We ran HSE06 on Be2C (Fm-3m) and found that its complexity factor of the holes in HSE06 is 5.4, its hole mass in HSE06, in the lightest direction is 0.44 mₑ, its hole mass in HSE06, in the heaviest direction is 0.44 mₑ, its least vertical distance from the holes' band to the next, near its edge, in HSE06 is 0.00 eV, its assured complexity factor of the holes in HSE06 is 5.4 and its assured density-of-states mass of the holes in HSE06 is 1.33 mₑ. We ran r²SCAN on the (101) face of AlNi14Hf (P4/mmm) and found that its adsorption energy of H by r2SCAN is -0.79 eV, its adsorption energy of NH2 by r2SCAN is -1.07 eV and its adsorption energy of H less that of NH2 by r2SCAN is 0.28 eV. We ran r²SCAN+D4 on V4O9 (C2/m) and found that its formation energy is -2.56 eV/atom. When the (100) face of CoFeTaTiAs2 (P21/m) is calculated with r²SCAN, the surface energy is 1.46 J/m2. We ran r²SCAN+rVV10 on Nb2SiS6 (P-3m1) and found that its largest atomic moment is 0.42 μB, its magnetisation is 0.00 T and its lead of parallel spins over the best other order is -14 meV per magnetic atom. We ran r²SCAN on Ba4Mo3O12(SeO3) (P1) and found that its volume is 17.3 Å³/atom. When Al3CuLa4O12 (P21/c) is calculated with r²SCAN, the volume is 11.1 Å³/atom. We ran r²SCAN with the RPA's correction on the neutral Va_Pd defect in Pd5Ca (P6/mmm) and found that its energy of a vacancy of Pd with the RPA's correction is 1.22 eV. When the (001) face of SrB2C2 (P4/mbm) is calculated with r²SCAN, the work function is 1.96 eV. When pyrochlore Ho2Ge2O7 is calculated with r²SCAN (remark: 4f moments left out), the net magnetic moment is 0.00 μB/atom. We ran r²SCAN+rVV10 on Hg3Y2Na2 (I4/mmm) and found that its mean surface energy of the equilibrium shape is 0.49 J/m², its share of the equilibrium shape on its main form of face is 60 %, its flatness of the equilibrium shape is 3.25, its elongation of the equilibrium shape is 1, its sphericity of the equilibrium shape is 0.74 and its formation energy of a 5 nm particle is -0.270 eV per atom. When Al6Co8Y9Lu (Pm) is calculated with r²SCAN, the shear modulus is 38 GPa and the Young's modulus is 96 GPa. We ran r²SCAN+U+rVV10 on Mo2Ni6Sb2O17 (P-1) and found that its formation energy is -1.50 eV/atom. We ran r²SCAN on BiInTeO6 (P-31c) and found that its net magnetic moment is 0.00 μB/atom. We ran QSGW with the vertex on hexagonal Y2O2S (P-3m1) and found that its band gap by QSGW with the vertex is 5.01 eV and its least direct gap by QSGW with the vertex is 5.19 eV. As measured, Y2O2S (P-3m1) has a band gap of 4.8 eV. We ran r²SCAN on Ti16Lu15PbO56 (Cm) and found that its volume is 11.6 Å³/atom. We ran r²SCAN on the (10-10) face of Al6InCu7O14 (P63/m) and found that its surface energy is 1.22 J/m2. We ran r²SCAN on the H_i defect in Cd2Rh4CoSiB2 (P4/mbm) and found that its binding energy of one added H atom is -0.87 eV, its volume that one added H atom takes up is 4.2 Å³ and its change of the cell's net moment with one H atom added is 0.49 μB. When TiInTl3GeO10 (P21/m) is calculated with HSEsol, the volume is 11.9 Å³/atom. When the (103) face of VTa3P4 (Pmm2) is calculated with PBEsol, the surface energy is 2.49 J/m2. We ran HSE06 on AgBa2Li3Te4 (P-3m1) and found that its computed band gap is 2.46 eV. When WCs2SiN4 (F-43m) is calculated with r²SCAN, the formation energy is -0.90 eV/atom. When ZnKF3 (P63/mmc) is calculated with r²SCAN, the net magnetic moment is 0.00 μB/atom. We ran r²SCAN on Nb2FeAl3 (P4332) and found that its mean energy of a set of vacancies is 2.47 eV. We ran r²SCAN on Nb11RuBi4O36 (P-1) and found that its largest atomic moment is 1.46 μB, its magnetisation is 0.00 T and its lead of parallel spins over the best other order is -12 meV per magnetic atom. We ran HSE06 on SnZr2O5 (Iba2) and found that its formation energy is -2.98 eV/atom. We ran r²SCAN+D4 on Zn2NCl (P-3m1) and found that its bulk modulus is 45 GPa. We ran HSE06 on SbO5As (C2/c) and found that its computed least direct gap is 4.09 eV and its computed band gap with spin-orbit coupling is 4.09 eV. When Ca3SrSe4 (P63mc) is calculated with r²SCAN+rVV10, the volume is 27.0 Å³/atom. We ran r²SCAN on the (001) face of Fe2NiO4 (Imma) (remark: may be polar) and found that its surface energy is 1.27 J/m2. When UNiSi2 (Cmcm) is calculated with r²SCAN, the volume is 16.4 Å³/atom. We ran r²SCAN on B7N5 (C2/m) and found that its net magnetic moment is 0.00 μB/atom.